First-principles data

At the rMS-RPBEl level, Lu$_3$ScSb$_4$ (space group Pm$\bar{3}$m) (+1.5% uniaxial strain along [111]) shows an optical reflectivity at a wavelength of 589 nm of 44.56 %, an optical constant n at 589 nm of 3.714, an optical constant n at 193 nm of 1.490 and an optical constant k at λ = 193 nm of 2.072. According to Stillinger-Weber (force field), CdHg$_7$S$_6$Se$_2$ (space group P3m1) has a shear modulus (VRH average) of 24.35 GPa, a Young's modulus (Voigt–Reuss–Hill average) of 64.71 GPa, an elastic stiffness coefficient c$_{11}$ of 97.55 GPa, an elastic stiffness coefficient c$_{12}$ of 47.83 GPa, an elastic stiffness coefficient c$_{13}$ of 43.46 GPa and an elastic stiffness coefficient c$_{33}$ of 102.1 GPa. According to r2SCAN-L, Ti6CrSb2 (space group Amm2) (at 3 GPa) has a computed bandgap of 0.0 eV. At the MACE-MPA-0 (machine-learned potential) level, Pb$_2$Hf$_2$ZrO$_8$ (space group C2/m) shows a shear modulus (VRH average) of 32.66 GPa, a Young's modulus (Voigt–Reuss–Hill average) of 88.03 GPa, a Hill-averaged Poisson ratio of 0.347, a polycrystalline longitudinal sound velocity of 4.218 km/s, a speed of sound (shear waves, polycrystal) of 2.039 km/s and a Debye temperature from elastic constants of 270.2 K. At the DFT (PBEsol) level, SrCa$_2$Ga$_4$ (space group Immm) shows a ΔE$_f$ of -0.5 eV/atom. At the DFT-LDA level, Cr$_3$Co (space group Pm$\bar{3}$n) (+1.6% uniaxial strain along [001], other dimensions held) shows a net spin moment of 0.2 μB per atom. According to HSE06 hybrid DFT, ZrFeSi (space group P4/nmm) has a volume of 15 Å^3/atom. According to N12, CaScSn$_6$ (space group P4/mmm) has a volume of 24 Å^3/atom. According to DFT (PBEsol), TlScF$_6$ (space group R$\bar{3}$) has a calculated density of 4.611 g/cm³, a nearest-neighbor distance averaged over all atoms of 2.030 Å, an a of 5.594 Å, a c-axis length of 14.48 Å and an average distance from the Sc site to its 6 nearest neighbors of 2.011 Å. At the GFN1-xTB (tight binding) level, B$_7$NAs$_6$ (space group I$\bar{4}$m2) shows a volume of 12 Å^3/atom. According to r2SCAN meta-GGA, anatase TiO2 (space group I41/amd) (-1.5% uniaxial strain along [100], other dimensions held) has an optical transition energy (median) of 5.982 eV, an E$_{strain}$ of 3.419 meV per atom and a uniaxial stress (tension positive) of -5.951 GPa. According to optB86b-vdW, Mo$_3$Ru$_4$Zn (space group R$\bar{3}$m) (remark: doubtful: it includes the strain energy of another functional's geometry) has a ΔE$_f$ of 0.1 eV/atom. At the rev-vdW-DF2 level, Ta$_5$W$_3$ (space group Im$\bar{3}$m) shows a ΔE$_f$ of -0.1 eV/atom. According to DFT-LDA, CrZn (space group P4/nmm) (spins up-up-down-down) has a volume of 12 Å^3/atom. At the HSE06 hybrid DFT level, Ca$_2$GeSb$_2$ (space group Cmc2$_1$) shows a volume of 29 Å^3/atom. According to LDA (VWN), MnTe2 (space group Fd-3m) (remark: doubtful: it includes the strain energy of another functional's geometry) has a total energy with respect to the R$\bar{3}$m structure of -0.22 meV per atom. According to RS-DDH, Cs$_2$AlGaC$_4$O$_{12}$ (space group P$\bar{1}$) (+2% uniaxial strain along [100], other dimensions held) has a computed bandgap of 7.9 eV. According to r2SCAN meta-GGA, Zr$_4$NiIn (space group P4/mcc) (at 6 GPa) has a volume of 20 Å^3/atom. At the r2SCAN meta-GGA level, AgPtCu$_2$ (space group P2/c) (-1% biaxial strain in the (001) plane) shows a volume of 14 Å^3/atom. At the DFT (PBEsol) level, MnAl (space group P4/mmm) (-2.25% uniaxial strain along [001]) shows a density of states within about 0.2 eV of the Fermi energy of 0.544 states/eV per atom, a ⟨v$_F$⟩ of 4.543 10⁵ m/s, a spin polarization near the Fermi level of -41.73 %, a largest single-site spin moment (m$_{max}$) of 2.234 μ_B, an E$_{strain}$ of 1.443 meV per atom and a uniaxial stress (tension positive) of -1.587 GPa. As measured, unstrained MnAl (τ, P4/mmm) has an ordered moment of 1.94 μB (for Mn). At the GW (G0W0 from r2SCAN) level, Ga$_2$PAs (space group Cm) (+3% biaxial strain in the (010) plane) shows a computed lowest direct bandgap of 1.541 eV. In experiments on GaP0.5As0.5 (alloy, F-43m), the smallest direct gap is 2.04 eV (polycrystal, 1e+17 carriers per cm³, 300 K, electroreflectance). According to PET-MAD-S 1.6 (machine-learned potential), Sc$_4$Ru$_3$Pd (space group I4/mmm) has a volume of 17 Å^3/atom. At the r2SCAN meta-GGA level, VIn$_3$O$_6$ (space group R3) (spins alternating (10-11) planes) (remark: doubtful: it includes the strain energy of another functional's geometry) shows an energy relative to the solution obtained from ferromagnetic initial spins of 0.23 meV per V atom. According to DFT (PBEsol), Rh2O3(II)-type Ga$_2$O$_3$ has a volume of 9 Å^3/atom. As measured, Ga2O3 (C2/m) has a volume of 10.44 Å³/atom (273 K, diffraction).